When MnCaLi3N3 (R-3) is calculated with r²SCAN, the volume is 11 Å³ per atom.

When SnNi2Te2 (P63/mmc) is calculated with r²SCAN, the volume is 21 Å³ per atom.

We ran r²SCAN on Pt2RuHo3 (P4/mmm) and found that its volume is 20 Å³ per atom.

When anatase TiO2 (I41/amd) is calculated with r2SCAN+rVV10, the volume is 11 Å³ per atom. Experimentally, it has a volume of 11.17 Å³/atom (diffraction).

We ran r²SCAN on Ru2Ta7Lu (P4/mmm) (non-spin-polarized) and found that its volume is 18 Å³ per atom.

When NiLuC2 (Amm2) is calculated with r2SCAN+rVV10, the volume is 11 Å³ per atom.

When BaAg2O4 (I41/amd) is calculated with r²SCAN, the volume is 17 Å³ per atom.

We ran r²SCAN on ThTb3Na3Cl16 (C2) and found that its volume is 25 Å³ per atom.

We ran r²SCAN on Ti4N5 (C2/m) and found that its volume is 10 Å³ per atom.

When CoThSi (I41md) is calculated with r2SCAN+rVV10, the volume is 19 Å³ per atom.

When Rh3PrGe7 (R-3c) is calculated with r²SCAN, the volume is 17 Å³ per atom.

When rutile CrO2 (P42/mnm) is calculated with r2SCAN+U, the volume is 9 Å³ per atom. In experiments on it, the volume is 9.50 Å³/atom (diffraction).

When SnCu2Cl4 (I422) is calculated with r2SCAN+rVV10, the volume is 21 Å³ per atom.

We ran PBE on Rh3Ir (Pmma) and found that its volume is 14 Å³ per atom.

When Ag3Mg2Ba (I4/mmm) is calculated with r²SCAN, the volume is 26 Å³ per atom.

We ran r²SCAN on VO5As (P4/n) and found that its volume is 12 Å³ per atom. Experimentally, VO5As (P21/c) has a volume of 11.92 Å³/atom (298 K, diffraction).